Simulation summary

At the LDA level, Ta3Ir5 (Amm2) (at 12 GPa) shows a volume per atom of 15 Å3/atom. Experiment gives unstrained P2SnZn (chalcopyrite, I-42d) a band gap of 1.45 eV. At the HSE06 level, chalcopyrite P2SnZn (+1.5% strain applied along the [110] axis) shows a calculated direct band gap of 1.620 eV. According to PBEsol, B2CaGeO6 (R-3, no. 148) (remark: without LO-TO splitting) has a highest-frequency Γ mode without LO–TO splitting of 1230 cm⁻¹. At the HSE06 level, Cd5Hg2S6Se (Imm2, no. 44) (+2% strain along the [100] axis, no transverse cell relaxation) shows a calculated bandgap of 1.2 eV. According to HSE06, BaO3Pd (C2/m, no. 12) has a calculated bandgap of 3.2 eV. At the WC level, Re2CoZn (P4mm) (on the lattice of Mn2CoZn) shows a density of states within about 0.2 eV of the Fermi energy of 0.887 states/eV per atom and a mean carrier speed at the Fermi energy of 2.499 10⁵ m/s. At the r2SCAN level, GeSi (Iba2, no. 45) (remark: metallic, and in good metals electrons carry most of the heat; the lattice part leaves out scattering by electrons, so may be too high) shows a lowest q = 0 optical phonon frequency ν_opt (minus sign if imaginary) of 111.4 cm⁻¹, a lattice thermal conductivity at 300 K, averaged over x, y and z of 19.62 W m-1 K-1 and a direction-averaged lattice contribution to the thermal conductivity at 300 K with every element isotopically pure of 21.00 W m-1 K-1. According to vdW-DF-C09, Hf2SnS3Se3 (P3m1) (-3% biaxial strain in the (0001) plane) has an energy relative to the unstrained structure of 20.16 meV per atom and a mean in-plane stress σ_∥ (positive = tensile) of -4.865 GPa. According to r2SCAN, PbPt4Si3Ti4 (I-42m, no. 121) (in the unit cell of Ti4Pt4GeSi3) has a ⟨d_NN⟩ of 2.494 Å and a mean Pb-site bond distance (CN = 4) of 2.684 Å. According to PET-MAD-S 1.6 (machine-learned potential), Au6CaPd (I4/mmm, no. 139) has a Voigt–Reuss–Hill shear modulus of 24.99 GPa, a Young's modulus (Voigt–Reuss–Hill average) of 69.72 GPa, a C11 of 127.0 GPa, a C12 of 97.96 GPa, a C13 of 100.6 GPa and a C33 of 144.6 GPa. According to SevenNet-0 (machine-learned potential), CaO2Sn (Pmmn, no. 59) (remark: without LO-TO splitting) has a highest-frequency Γ mode without LO–TO splitting of 633 cm⁻¹. According to r2SCAN, V4CuZn (P4/mmm) has a calculated density of 7.088 g/cm3, a ⟨d_NN⟩ of 2.507 Å, a lattice parameter along the a axis of 2.507 Å, a lattice parameter c of 12.40 Å and a mean Cu-site bond distance (CN = 12) of 2.611 Å. According to rev-vdW-DF2, Pt2Si (I4/mmm) has a density of states within about 0.2 eV of the Fermi energy of 0.252 states/eV per atom and a mean carrier speed at the Fermi energy of 10.56 10⁵ m/s. Measurements on Cd3Nb (Pm-3m) find a volume of 18.72 Å³/atom (diffraction). According to SCAN, Cd3Nb (Pm-3m, no. 221) has a volume per atom of 19 Å3/atom. At the PBEsol level, CCo2CrGa (P4/mmm, no. 123) shows a net spin moment of 0.5 μB/atom. According to PBEsol, MgPt6Zn (Fm-3m, no. 225) has a bulk modulus B of 229 GPa. According to vdW-DF3-opt2, AgCs2F4Rb (Immm, no. 71) has an electron band mass of 0.63 mₑ. At the optPBE-vdW level, B2O6PbSn (R-3, no. 148) (+2% strain applied along the [0001] axis) shows an energy relative to the unstrained structure of 0.941 meV per atom and a longitudinal stress in uniaxial tension (+) or compression (−) of 1.421 GPa. At the r²SCAN+rVV10 level, Co5Ta3 (Cmmm, no. 65) shows a density of states within about 0.4 eV of the Fermi energy of 0.854 states/eV per atom. According to HSE06, RbVI3 (P63/mmc) (on the lattice of CsVI3) has a ⟨d_NN⟩ of 3.125 Å and a mean Rb-site bond distance (CN = 12) of 4.223 Å. At the HSEsol level, Co3TiZn2 (P4/mmm, no. 123) shows a volume per atom of 11 Å3/atom. At the TASK level, AsCdSbSr2 (Cmc2_1, no. 36) shows a direction-averaged hole mass m_h (harmonic mean) of 0.433 mₑ. According to r2SCAN, RbScO2 (P63/mmc) (remark: without LO-TO splitting) has a highest-frequency Γ mode without LO–TO splitting of 601 cm⁻¹. Experiment gives In2O3 (Ia-3) a band gap of 2.6 eV. According to DSH, In2O3 (Pnnm, no. 58) has a calculated direct band gap of 3.435 eV. At the MS1 level, TiNbAl2 (P4/mmm) shows a volume per atom of 16 Å3/atom. According to r2SCAN, BaBiO6SrTa (Cm, no. 8) has an E_form of -2.8 eV/atom. Experiment gives Pd3V (I4/mmm) a longitudinal speed of sound of 5.137 km/s (polycrystal, ultrasonic) and a transverse speed of sound of 2.66 km/s (by ultrasonic measurement, on a polycrystal). At the SevenNet-l3i5 (machine-learned potential) level, L12 Pd3V shows a v_L (polycrystal) of 5.085 km/s, a polycrystalline shear wave velocity of 2.533 km/s and a Debye temperature from elastic wave velocities of 343.8 K. At the r2SCAN level, Cl2HK3 (P-3m1, no. 164) (+0.75% strain applied along the [11-20] axis) shows an average transverse strain of -0.220 %. At the PET-OMat-S (machine-learned potential) level, AlPd2Sr (Pmmn, no. 59) (remark: without LO-TO splitting) shows a highest-frequency Γ mode without LO–TO splitting of 300 cm⁻¹. At the GFN1-xTB (tight binding) level, Al4AsP3 (P-4m2, no. 115) shows a C44 of 46.31 GPa, a Hill-averaged Poisson ratio of 0.282, an empirical Vickers hardness estimate of 5.355 GPa, a v_L (polycrystal) of 6.617 km/s, a polycrystalline shear wave velocity of 3.647 km/s and a Debye temperature from elastic wave velocities of 435.4 K. At the HSE06 level, Cu6In2MgSc3 (Immm, no. 71) shows a calculated bandgap of 0.0 eV. According to r2SCAN, HfZrAsP (P-6m2) has an E_form of -1.4 eV/atom.